{"compound": "Hf3ZrO8", "space_group": "Pmm2", "system": "+1.2% biaxial strain in the (100) plane", "method": "DFT (PBE)", "calculated direct band gap [eV]": 4.461}
{"compound": "rhombohedral ordered RuGe₀.₇₅Si₀.₂₅", "space_group": "R3, No. 146", "method": "PW91", "remark": "doubtful: the gap is so narrow that the bands may be crossed or inverted", "calculated direct band gap [eV]": 0.255}
{"compound": "trigonal TiO₂", "space_group": "P3₂21, No. 154", "system": "+2.4% biaxial strain in the (11-20) plane", "experiment": "unstrained TiO2 (anatase, I41/amd): smallest direct gap 3.5 eV", "method": "GFN1-xTB (tight binding)", "calculated direct band gap [eV]": 3.096}
{"compound": "In4BrClI2", "space_group": "Cm", "method": "HSE06 hybrid DFT", "calculated direct band gap [eV]": 1.432}
{"compound": "zinc-blende ZnS", "space_group": "F4̄3m, No. 216", "experiment": "band gap 3.85 eV (zincblende, 19 K, measured value quoted from literature)", "method": "GLLB-SC", "calculated direct band gap [eV]": 3.742}
{"compound": "SnSi2GeO8", "space_group": "P1", "method": "vdW-DF-C09", "calculated direct band gap [eV]": 3.210}
{"compound": "tetragonal VTaSc₂O₈", "space_group": "I4̄, No. 82", "method": "B3LYP", "calculated direct band gap [eV]": 4.361}
{"compound": "ZrS₂", "system": "nanosheet", "method": "DFT (PBEsol)", "calculated direct band gap [eV]": 1.612}
{"compound": "GaN", "space_group": "P63/mmc", "system": "at 10 GPa", "experiment": "GaN (P63mc) at ambient pressure: band gap 3.4 eV (bulk)", "method": "DFT (PBEsol)", "calculated direct band gap [eV]": 1.899}
{"compound": "orthorhombic Li₂HOI", "space_group": "Pnma, No. 62", "system": "+3.6% shear strain between [100] and [010]", "method": "RPBE", "calculated direct band gap [eV]": 4.576}
{"compound": "monoclinic GeSi₂N₄", "space_group": "Pm, No. 6", "system": "+3% biaxial strain in the (001) plane", "method": "GFN1-xTB (tight binding)", "calculated direct band gap [eV]": 3.682}
{"compound": "zinc-blende GaAs", "space_group": "F-43m", "system": "at 4 GPa", "experiment": "GaAs (sphalerite, F-43m) at ambient pressure: band gap 1.43 eV (at Γ)", "method": "PBEsol0", "calculated direct band gap [eV]": 1.730}